Within DFT (PBEsol), GaInSb2 (Pmn2_1) is found to have an average volume per atom of 31 Å³/atom.
Within DFT (PBEsol), Mn2Fe2Co (R-3m) is found to have an average volume per atom of 10 Å³/atom.
Sr2Ca2SnPb3Te8 (C2/m) was studied in HSE06 hybrid DFT, where its average volume per atom equals 35 Å³/atom.
Within DFT (PBEsol), Li2MgCdAs2 (P-4m2) is found to have an average volume per atom of 20 Å³/atom.
RuGa2 (Fddd) was studied in TM (remark: doubtful: the cell isn't fully relaxed), where its average volume per atom equals 14 Å³/atom.
Ir2GeB2 (I4/mmm) was studied in r2SCAN meta-GGA, where its average volume per atom equals 12 Å³/atom.
HfMo2N3 (P6_322) was studied in r2SCAN meta-GGA, where its average volume per atom equals 11 Å³/atom.
Within rVV10, Al2Se5 (C2/m) is found to have an average volume per atom of 26 Å³/atom.
Within MACE-MPA-0 (machine-learned potential), Ba2Mn2CoNiP4 (C222) is found to have an average volume per atom of 18 Å³/atom.
Within DFT (PBEsol), La2O6ScY (P-6m2) is found to have an average volume per atom of 19 Å³/atom.
potassium germyl (P2_1/m) was studied in r2SCAN meta-GGA, where its average volume per atom equals 17 Å³/atom.
Within DFT (PBEsol), YUBi2 (P4/mmm) is found to have an average volume per atom of 30 Å³/atom.
AgAu3Hf (Amm2) was studied in PET-MAD-S 1.6 (machine-learned potential), where its average volume per atom equals 18 Å³/atom.
Ca3Cu2O5 (Immm) was studied in SevenNet-0 (machine-learned potential), where its average volume per atom equals 12 Å³/atom.
PbS2Sn (C2/m) was studied in DFT (PBEsol), where its average volume per atom equals 25 Å³/atom.
Within GAM, GePdZr (Pnma) is found to have an average volume per atom of 17 Å³/atom.
Within r2SCAN meta-GGA, Ga2GeSe (I-42d) is found to have an average volume per atom of 24 Å³/atom.
Within r2SCAN+D3(BJ), HfPt2Se6Te2Ti (P1) is found to have an average volume per atom of 24 Å³/atom.
Within vdW-DF2, BaO6Sn4Sr (Amm2) is found to have an average volume per atom of 22 Å³/atom.
CoRu3V4 (Im-3m) was studied in DFT (PBEsol), where its average volume per atom equals 13 Å³/atom.
Ge2PtRuZr2 (Pmc2_1) was studied in PET-OMat-S (machine-learned potential), where its average volume per atom equals 17 Å³/atom.
Cu2Pd3W (P4/mmm) was studied in r2SCAN meta-GGA, where its average volume per atom equals 14 Å³/atom.
V2Pt3Zn (P4/mmm) was studied in r2SCAN meta-GGA, where its average volume per atom equals 14 Å³/atom.
In the lab, CuCl (F-43m) shows a volume of 19.90 Å³/atom (diffraction). Within r2SCAN meta-GGA, zinc-blende copper(I) chloride is found to have an average volume per atom of 19 Å³/atom.